* HgZnSn2Bi4 (space group I-4): PBEsol+D3(BJ) (remark: doubtful: it includes the strain energy of another functional's geometry) energy of formation 0.21 eV/atom
* wurtzite beryllium monosulfide (space group P6_3mc), +2% biaxial strain in the (0001) plane: PET-MAD-S 1.6 (machine-learned potential) mean lattice thermal conductivity at 300 K 92.49 W/(m K), lattice thermal conductivity across the c axis at 300 K 93.19 W/(m K), lattice thermal conductivity along the c axis at 300 K 91.10 W/(m K), mean lattice thermal conductivity at 300 K with a single isotope of each element 97.89 W/(m K)
* Cd3ZnS2Te2 (space group P3m1), at 6 GPa: HSE06 hybrid DFT lowest optical phonon at the zone centre (negative if imaginary) 15.75 cm⁻¹
* pseudocubic Si3P4 (space group P-43m): DFT (PBEsol) bulk modulus 75 GPa
* LaYCN2O2 (space group P3m1), at 10 GPa: evGW0@PBEsol theoretical smallest direct gap 5.636 eV
* NaBaAs (space group F-43m): vdW-DF-C09 (remark: without LO-TO splitting) top optical phonon 151 cm-1
* B3NP2 (space group Imm2): r2SCAN meta-GGA theoretical band gap 0.90 eV
* MgIrAgAl (space group F-43m): rev-vdW-DF2 (remark: without LO-TO splitting) top optical phonon 307 cm-1
* LaAg (space group Pm-3m), on the lattice of LaIn: BEEF-vdW (remark: without LO-TO splitting) top optical phonon 80 cm-1
* W2MoS5Se (space group Cm): rVV10 hole mass (harmonic mean over directions) 0.740 m_e, shear modulus (Hill average) 35.74 GPa, Young's modulus (Hill average) 88.63 GPa, Poisson's ratio (Hill average) 0.240
* V2NSb (space group P6_3/mmc): optB88-vdW volume 14.0 Å³/atom
* ZrSnS2Se2 (space group Cm): rVV10 (remark: without LO-TO splitting) top optical phonon 307 cm-1
* Ba4SrAu2S2O6 (space group C2/m): r2SCAN meta-GGA energy of formation -1.91 eV/atom
* delafossite LaCuO2 (space group R-3m), +2.4% biaxial strain in the (0001) plane: rev-vdW-DF2 volume 19.0 Å³/atom; vs measured: unstrained LaCuO2 (R-3m): volume = 18.10 Å³/atom (diffraction)
* Ga4BP4Sb (space group R3m), at 3 GPa: DFT (PBEsol) lowest optical phonon at the zone centre (negative if imaginary) 35.73 cm⁻¹
* E-phase TiNiSi: DFT (PBEsol) bulk modulus 187 GPa